In the lab, unstrained AlN (P63mc) shows a thermal conductivity of 316 W/(m K) (single crystal, 295 K), a thermal conductivity of 250 W/(m K) (ceramic) and a thermal conductivity of 180 W/(m K) (substrate ceramic). PBEsol gives aluminum nitride (AlN) (biaxially strained by -1.5% in the (0001) plane) a lowest zone-center optical phonon frequency (negative if imaginary) of 228.9 cm-1, a κl,avg (300 K) of 342.5 W/m·K, a lattice thermal conductivity κ⊥ (normal to c) at 300 K of 355.6 W/m·K, a lattice thermal conductivity in the c direction at 300 K of 316.4 W/m·K and a direction-averaged lattice contribution to the thermal conductivity at 300 K with every element isotopically pure of 343.0 W/m·K. PBE gives ScAuGe [P63mc] (remark: doubtful) a mean density of states in a window of roughly ±0.2 eV centred on EF of 0.175 states/eV per atom. PBEsol predicts that Al3P2As [I-4m2, no. 119] has a lowest zone-center optical phonon frequency (negative if imaginary) of 101.5 cm-1, a κl,avg (300 K) of 42.66 W/m·K, a lattice thermal conductivity κ⊥ (normal to c) at 300 K of 48.25 W/m·K, a direction-averaged lattice contribution to the thermal conductivity at 300 K with every element isotopically pure of 42.66 W/m·K, a mean high-frequency relative permittivity of 8.764 and a static refractive index n(0) averaged over directions of 2.960. In experiments on LaS (Fm-3m), the volume is 24.24 Å³/atom (diffraction). PBEsol predicts that NaCl-type lanthanum monosulfide has an average volume per atom of 24.5 Å³ per atom. Experiment gives PdCu (Pm-3m) a formation enthalpy of -25.3 kJ/mol. PBE predicts that B2 PdCu [Pm-3m, no. 221] has an enthalpy of formation of -0.12 eV/atom. r²SCAN predicts that Si2GeSn [Fmm2] has an enthalpy of formation of 0.19 eV/atom. In the lab, GaAs (F-43m) shows a band gap of 1.43 eV (sphalerite, at Γ). HSE06@PBE predicts that gallium arsenide (GaAs) has a calculated energy band gap of 1.13 eV. Experimentally, unstrained AlAs (F-43m) has an electron mass of 0.34 m_e (300 K, density-of-states, per valley). r²SCAN gives zinc-blende AlAs [F-43m] (+1.6% biaxial strain in the (111) plane, other dimensions held) an electron effective mass m* of 0.32 mₑ. PBEsol predicts that YTiGa [P4/nmm, no. 129] has a mean density of states in a window of roughly ±0.2 eV centred on EF of 1.240 states/eV per atom, an isotropic shear modulus μ (Hill approximation) of 36.87 GPa, a modulus of elasticity (Hill average) of 95.85 GPa, a stiffness matrix element C11 of 116.5 GPa, a stiffness matrix element C12 of 75.55 GPa and a stiffness matrix element C13 of 54.93 GPa. HSE06@PBE predicts that CdZnS2 [P63mc] (on the lattice of HgZnS2) has a calculated energy band gap of 2.38 eV. PBEsol predicts that CaSn2Sb2 [P-3m1, no. 164] has an enthalpy of formation of -0.26 eV/atom. PBEsol predicts that Ag2CuIn [I-4m2, no. 119] (remark: doubtful) has an average band velocity magnitude at EF of 12.47 10⁵ m/s. r²SCAN+D3(BJ) predicts that InGa3P4 [P-4m2] (remark: doubtful) has an electron effective mass m* of 0.21 mₑ. PET-OMAD-S (machine-learned potential) gives Na2ICl [P4/mmm] an average volume per atom of 28.1 Å³ per atom. In the lab, RbF (Fm-3m) at ambient pressure shows a band gap of 10.3 eV. HSE06@PBE gives rock-salt rubidium fluoride (external pressure of 1 GPa) a calculated energy band gap of 7.95 eV. rVV10 predicts that Cu2Al3 [P-3m1] (-1% biaxial strain in the (0001) plane) has an average volume per atom of 14.9 Å³ per atom. PBEsol predicts that Rb2HgO2 [I4/mmm] has an enthalpy of formation of -1.08 eV/atom. In the lab, Ir (Fm-3m) shows a volume of 14.15 Å³/atom (diffraction). AM05 gives iridium (Ir) an average volume per atom of 14.0 Å³ per atom. PET-OMAD-S (machine-learned potential) gives LiRuAl2 [Fm-3m, no. 225] a longitudinal sound speed in the polycrystalline material of 6.171 km s⁻¹, an isotropic aggregate VS of 3.332 km s⁻¹ and a Debye temperature ΘD from the average sound velocity of 467.2 K. HSE06@PBE predicts that AlBAs2 [P-4m2] has a calculated energy band gap of 1.31 eV. GW (G0W0@PBE) gives Cd2STe [P-4m2, no. 115] a calculated energy band gap of 1.09 eV. PBE gives NaTl-type LiCd an average volume per atom of 18.7 Å³ per atom. PET-OMAD-S (machine-learned potential) gives La4BiSb3 [Pm-3m] an average volume per atom of 34.5 Å³ per atom. In the lab, In0.5Al0.5P (zincblende random alloy, F-43m) shows a smallest direct gap of 2.6 eV (film, low-temperature optical absorption). r²SCAN predicts that InAlP2 [P3m1, no. 156] has a calculated energy band gap of 1.80 eV. MACE-MPA-0 (machine-learned potential) gives BeCdSSe [P3m1, no. 156] (biaxially strained by -2.25% in the (0001) plane) a strain-induced change in total energy of 5.523 meV/atom and a mean in-plane stress σ∥ (positive = tensile) of -1.830 GPa. PBEsol gives diyttrium carbide (Y2C) [R-3m, no. 166] (under uniaxial strain of -1.5% in the [0001] direction) a mean density of states in a window of roughly ±0.2 eV centred on EF of 0.949 states/eV per atom, an average band velocity magnitude at EF of 2.210 10⁵ m/s, a Drude ħω_p (rms average over x, y and z) of 2.581 eV, a basal-plane Drude plasma energy ħω_p of 2.889 eV, a c-axis Drude plasma frequency of 1.813 eV and a ⟨ρλ⟩ (orientational average) of 17.38 10⁻¹⁶ Ω m². WC predicts that β-sodium azide (initially R-3m) has an average volume per atom of 14.6 Å³ per atom. Experimentally, Si (phase not stated) has a smallest direct gap of 3.4 eV (4.2 K, at Γ point). GW (G0W0@PBE) predicts that hexagonal diamond silicon has a calculated lowest direct bandgap of 1.639 eV. When BaMg2Sb2 (P-3m1) is measured, the volume is 31.92 Å³/atom (diffraction). r²SCAN+rVV10 gives BaMg2Sb2 [P-3m1, no. 164] an average volume per atom of 32.2 Å³ per atom. AM05 predicts that Ru3Mo [P4/mmm, no. 123] (using the W3Mo cell parameters) (remark: doubtful) has an average band velocity magnitude at EF of 2.582 10⁵ m/s. PBEsol predicts that GaAl2As3 [P3m1, no. 156] has an enthalpy of formation of -0.39 eV/atom. PBEsol predicts that Cd2ZnTe3 [I-4m2, no. 119] has an electron effective mass m* of 0.06 mₑ.